| Crystal | Space group | System | Functional | Remark | Result | measured |
|---|---|---|---|---|---|---|
| rhombohedral SnSi3 | R3m, no. 160 | lattice parameters set to GeSi3 values | PET-MAD-S 1.6 (machine-learned potential) | without LO-TO splitting | maximum zone-center phonon frequency (no LO-TO splitting) 545 cm-1 | - |
| orthorhombic MnSeO4 (manganese selenate) | Cmcm, no. 63 | FM ordering | WC | - | largest on-site spin moment 4.386 μ_B | MnSeO4 (α, NiSO4 type, Cmcm): ordered moment 4.76 μB (for Mn, 5 K, neutron diffraction) |
| InS (indium monosulfide) | - | sheet, lattice parameters set to InSe values | HSE06@PBE | - | ionisation energy 6.65 eV | - |
| tetragonal GaZn2CuS4 | I-42m, no. 121 | - | DFT-r2SCAN | - | reciprocal of the direction-averaged inverse hole effective mass 0.544 m_e | - |
| rhombohedral MgGeO3 (magnesium metagermanate) | R32, no. 155 | biaxially strained by -0.8% in the (11-20) plane | DFT-r2SCAN | - | cell length a 4.968 Å; unit-cell edge length c 13.24 Å; D_calc 5.066 g cm⁻³; mean nearest-neighbour distance 1.918 Å; minimum distance from Mg to its nearest neighbors 1.964 Å; maximum first-shell Mg–neighbour separation r_max 2.176 Å | unstrained MgGeO3 (ilmenite, R-3): density 4.97 g/cm³ |
| anatase TiO2 | I41/amd | +2% biaxial strain in the (001) plane | DFT-PBEsol | - | V/N 11.4 A^3/atom | unstrained TiO2 (I41/amd): volume 11.37 Å³/atom (298 K, diffraction) |
| beta-silicon carbide | - | - | DFT-HSE06 | - | calculated band gap 2.25 eV | band gap 2.3 eV (3C, indirect) |
| hexagonal Al5Rh2 | P63/mmc, no. 194 | +1.5% biaxial strain in (10-10), no Poisson relaxation | DFT-PBEsol | - | mean nearest-neighbour distance 2.479 Å; minimum distance from Al to its nearest neighbors 2.453 Å; maximum first-shell Al–neighbour separation r_max 3.128 Å | - |
| trigonal Zn5Fe5CdCa | P3m1, no. 156 | - | MACE-MPA-0 (machine-learned potential) | without LO-TO splitting | maximum zone-center phonon frequency (no LO-TO splitting) 283 cm-1 | - |
| monoclinic Sn2Pb2S3Se | Pm, no. 6 | [010], [100] shear strain component = +3% | DFT-PBE | - | E(ε) − E(0) 1.525 meV per atom; shear stress 0.614 GPa | - |
| hexagonal Ru3LaSi2 | P6/mmm, no. 191 | - | PBE+rVV10L | - | DOS near E_F (about ±0.2 eV) 0.935 states/eV per atom | - |
| rhombohedral Cd3PbSe4 | R3m, no. 160 | - | DFT-PBE | - | D_calc 5.538 g cm⁻³; mean nearest-neighbour distance 2.721 Å; cell length a 4.420 Å; unit-cell edge length c 45.73 Å; average distance from the Se site to its first coordination shell 2.740 Å | - |